Simulation summary

Formula, Symmetry, Case, Method, Remark, Result, lab value
InGaScAlO6, R3, -, PBE, doubtful: it includes the strain energy of another functional's geometry, enthalpy of formation -2.39 eV per atom, -
CaC2-type LuC2, I4/mmm, "(100) surface, 5.3 Å film", revPBE+D3(BJ), -, WF 3.20 eV, -
yttrium niobate (001), P21, 10.6-Å-thick slab, PBEsol, -, ionisation energy 3.56 eV, -
ordered W0.5Mo0.5S2, -, "neutral S-on-W antisite in a sheet, calculated in a cell of 36 atoms", PBE, -, electron affinity (EA) 4.99 eV, -
WMoSe3Te, P3m1, "Nb on the W site, sublattice concentration 1/4", MACE-MPA-0+D3(BJ) (machine-learned potential), -, energy of substitution -0.86 eV, -
strontium zinc oxysulfide, Cmcm, -, PBEsol, -, electron effective mass 0.25 m_e, -
Si3GeSn2 (100), Imm2, "8.2 Å slab, dangling bonds saturated with H", HSE06, -, computed lowest direct bandgap 1.567 eV, -
HfZrN2Cl2, C2/m, "nanosheet, 2 ML", PBE+D3(BJ), -, electron effective mass 0.61 m_e, -
In4Se3S, Cm, "sheet, 2 layers", r2SCAN+rVV10, -, computed band-gap energy 1.49 eV, -
platinum dibismuthide, P31m, -, r2SCAN, -, a-axis length 6.624 angstrom; c-axis length 6.345 angstrom, "a = 6.571, c = 6.171 Å (trigonal layered, noncentrosymmetric P31m, single crystal, single-crystal X-ray diffraction)"
Nb2WMoS8, Pmm2, "P on the S site (next to 1 Nb and 2 W), sublattice concentration 1/16", r2SCAN, -, average DOS within approximately ±0.4 eV of the Fermi level 0.442 states/eV per atom, -
In8Al2P6SbAs3, Pm, -, PET-MAD-S 1.6 (machine-learned potential), -, bulk modulus B0 62 GPa, -
ordered SnS0.5Se1.5, P-3m1, "Nb on the Sn site (next to 6 Se), 25% Nb doping", r2SCAN+D3(BJ), -, a-axis length 3.711 angstrom; c-axis length 24.53 angstrom; ⟨d⟩ from the doped site to its 6 NNs 2.643 angstrom; volumetric strain based on volume per atom -4.079 %, -
CdMgSSe (11-20), R3m, 6.2-Å-thick slab, HSE06@PBE, -, electron affinity (EA) 3.43 eV, -
Cu2GaBSe4, I-4, "(100) surface, 10.8 Å film", LDA, doubtful: it includes the strain energy of another functional's geometry, surface formation energy 1.02 J m-2, -
YAl2N3 (110), Cmc21, 10.0-Å-thick slab, PBEsol, -, surface formation energy 1.76 J m-2, -
GaAl2N3, Cm, "neutral missing Al atom (site 4 of 4), calculated in a cell of 36 atoms", PBEsol, -, highest spin moment of any atom 0.454 μ_B, -
germanium diselenide, P3121, -, GW (G0W0@PBE), -, computed band-gap energy 1.67 eV, "GeSe2 (amorphous): optical gap = 2.18 eV (298 K, Tauc gap)"
hP12-WB2, P63/mmc, "C substituting for B (site 1 of 3), 1 in 32", PBEsol, -, a-axis length 2.993 angstrom; c-axis length 13.98 angstrom; ⟨d⟩ from the doped site to its 3 NNs 1.806 angstrom; volumetric strain based on volume per atom -0.361 %, -
AlB3P4, P-43m, -, r2SCAN, -, computed band-gap energy 1.13 eV, -
Rb2LiFeF6, P-3m1, -, MACE-MPA-0+D3(BJ) (machine-learned potential), -, modulus of rigidity (Hill average) 11.44 GPa; Hill-averaged Young's modulus 29.68 GPa; elastic constant C11 46.76 GPa; elastic constant C12 15.88 GPa; elastic constant C13 3.52 GPa; elastic constant C33 83.12 GPa, -
Sn2Si7C, P1, "neutral missing Sn atom (site 2 of 2), 30-atom supercell, referenced to the pure elements", RPBE, doubtful: it includes the strain energy of another functional's geometry, defect formation enthalpy ΔHf 0.45 eV, -
KFe2As2 (101), I4/mmm, 7.2-Å-thick slab, LDA, -, average DOS within approximately ±0.2 eV of the Fermi level 0.942 states/eV per atom; spin polarization P close to the Fermi level -61.27 %; highest spin moment of any atom 2.026 μ_B, -
TiNbSi4, Amm2, -, PET-MAD-S 1.6 (machine-learned potential), -, modulus of rigidity (Hill average) 94.10 GPa; Hill-averaged Young's modulus 230.6 GPa, -